Computed values

Q: What does DFT (LDA) give for the (11-20) surface of Mg2SeTe (R-3m) (10.0 Å film) (remark: doubtful: it includes the strain energy of another functional's geometry)?
A: The specific surface energy is 0.74 J/m².

Task: estimate the DFT-PBEsol result for the Fe4Mn3 (110) surface (#12) (11.4 Å thick layer) (remark: doubtful).
Answer: magnetization M 1.28 Bohr magnetons per atom

Task: estimate the DFT (r2SCAN) result for the (100) surface of CeIr2Sn2 (P4/nmm) (4.4 Å film).
Answer: electronic DOS in a window of about ±0.2 eV centered on the Fermi energy 1.605 states/eV per atom and largest local spin magnetic moment μ_spin 0.050 Bohr magnetons

Q: What does DFT-PBEsol give for the GaNiZr4 (101) surface (#124) (8.2 Å thick layer)?
A: The electronic DOS in a window of about ±0.2 eV centered on the Fermi energy is 1.086 states/eV per atom.

Task: estimate the r²SCAN+D4 result for an isolated sheet of In2TeSe (#8) (number of layers: 1) (remark: doubtful).
Answer: CBM depth below vacuum 3.73 eV

Task: estimate the r²SCAN+rVV10 result for CaGe2P2 (R-3m).
Answer: enthalpy of formation -0.50 eV atom⁻¹

Task: estimate the DFT-PBEsol result for the AlIn4N5 (010) surface (#8) (6.9 Å thick layer).
Answer: CBM depth below vacuum 4.62 eV

Q: What does DFT (r2SCAN) give for NiRuMoW (#47)?
A: The lattice parameter along the a axis is 3.798 Å, the cell length b is 3.805 Å and the lattice parameter c is 3.820 Å.

Q: What does DFT (LDA) give for the Ca4S3 (10-11) surface (#166) (3.4 Å thick layer)?
A: The vacuum work function is 2.77 eV.

Task: estimate the hybrid DFT (HSE06) result for a neutral C-site vacancy in a sheet of tantalum carbosulfide (35-atom simulation cell).
Answer: vacuum work function 5.58 eV

Task: estimate the DFT (LDA) result for the Zn3YMg3 (0001) surface (#176) (4.5 Å thick layer).
Answer: vacuum work function 4.06 eV

Task: estimate the DFT (r2SCAN) result for LaRuCo2 (R3m).
Answer: electronic DOS in a window of about ±0.2 eV centered on the Fermi energy 0.866 states/eV per atom, average Fermi velocity 2.542 10⁵ m/s, spin polarization P close to the Fermi level -18.88 % and largest local spin magnetic moment μ_spin 1.686 Bohr magnetons

Q: What does r²SCAN+rVV10 give for a neutral Sn-site vacancy in Sn3RhIr2Mg3 (#189) (27-atom simulation cell)?
A: The electronic DOS in a window of about ±0.4 eV centered on the Fermi energy is 0.454 states/eV per atom.

Q: What does DFT (LDA) give for Bi on the Se site (site 4 of 6) in TiHf3S2Se6 (#156) (on 1 of 18 sublattice sites) (remark: doubtful: it includes the strain energy of another functional's geometry)?
A: The energy of substitution is 2.55 eV.

Task: estimate the DFT (r2SCAN) result for the Cd2SeTe (110) surface (#122) (8.9 Å thick layer).
Answer: specific surface energy 0.30 J/m²

Experimentally, bulk BaPb3 (R-3m) has a band gap of 0 eV (a metal, no gap).
Task: estimate the DFT (LDA) result for the (0001) surface of BaPb3 (R-3m) (14.2 Å film).
Answer: calculated energy gap 0.00 eV

Task: estimate the rev-vdW-DF2 result for Pt2Nb2S4TeSe3 (#1) (remark: doubtful: it relaxed to a cell whose proportions differ from the given one's by over 8%).
Answer: calculated energy gap 0.00 eV

Task: estimate the rev-vdW-DF2 result for Ga substituting for Zn (site 3 of 3) in Hg2Zn3S5 (Cm) (1 in 9) (remark: doubtful: it includes the strain energy of another functional's geometry).
Answer: energy of substitution 0.83 eV

Task: estimate the PET-MAD-S 1.6 (machine-learned potential) result for a neutral Ga-on-Ta antisite (14-fold site) in Ta5GaB2 (Fmmm) (32-atom cell, from the pure elements).
Answer: formation enthalpy 1.43 eV

Task: estimate the DFT-PBEsol result for PdSnS (P213).
Answer: lowest Γ-point phonon frequency excluding acoustic modes (imaginary reported as negative) 81.26 cm⁻¹

Q: What does DFT (r2SCAN) give for Ag2Pd4La (#139)?
A: The electronic DOS in a window of about ±0.4 eV centered on the Fermi energy is 0.369 states/eV per atom.

Q: What does rev-vdW-DF2 give for an isolated sheet of Sc2Sb2Se3Te3 (#8) (2L) (remark: doubtful: the gap is so narrow that the bands may be crossed or inverted)?
A: The calculated minimum direct energy gap is 0.105 eV.

Q: What does PET-OMAD-S (machine-learned potential) give for ZnAgPdCa (#160)?
A: The enthalpy of formation is -0.40 eV atom⁻¹.

Q: What does SCAN+rVV10 give for the TiMg (101) surface (#129) (10.9 Å thick layer)?
A: The electronic DOS in a window of about ±0.2 eV centered on the Fermi energy is 0.711 states/eV per atom.

Q: What does TM give for the ZnCaO2 (001) surface (#62) (16.0 Å thick layer)?
A: The ionization energy is 5.92 eV.

Q: What does LAK give for neutral interstitial Cs in LiCsTeCl6 (#149) (27-atom simulation cell)?
A: The total spin magnetic moment of the cell is 1 Bohr magnetons and the largest local spin magnetic moment μ_spin is 0.148 Bohr magnetons.

Task: estimate the MS-PBEl result for Ag3Te (#221) (remark: doubtful: it includes the strain energy of another functional's geometry).
Answer: enthalpy of formation 0.00 eV atom⁻¹

Q: What does SOGGA11 give for neutral In on the Rh site in InRh2Mn (#123) (referenced to the elemental phases, 32 atoms per supercell, biaxial ε∥ = -1% in (001)) (remark: doubtful: it includes the strain energy of another functional's geometry)?
A: The formation enthalpy is 2.12 eV.

Q: What does DFT-PBEsol give for FeRuSrO6 (#149) (remark: doubtful)?
A: The elastic stiffness constant C44 is 40.73 GPa, the largest local spin magnetic moment μ_spin is 1.723 Bohr magnetons, the Poisson's ratio νH in the Hill approximation is 0.317, the vL (polycrystal) is 5.820 km s⁻¹, the aggregate shear-wave velocity VS is 3.012 km s⁻¹ and the Debye temperature from elastic constants is 429.3 K.

As measured, Zn2SiO4 (willemite, R-3) has a band gap of 5.4 eV.
Q: What does DD-RSH-CAM give for Zn2SiO4-V (Imma)?
A: The calculated width of the largest electronic gap close to EF is 6.055 eV and the calculated E_gap (HOMO-LUMO) is 6.055 eV.

Q: What does r²SCAN+rVV10 give for Bi on the Cd site in CdMgSeTe (#160) (on 1 of 16 sublattice sites) (remark: doubtful: the moment doesn't fit the electron count, so bands are partly filled on this k-mesh)?
A: The total spin magnetic moment of the cell is 0.750 Bohr magnetons and the largest local spin magnetic moment μ_spin is 0.223 Bohr magnetons.

Q: What does vdW-DF3-opt2 give for the (110) surface of BSi2As (I-42d) (9.0 Å film)?
A: The vacuum work function is 4.74 eV.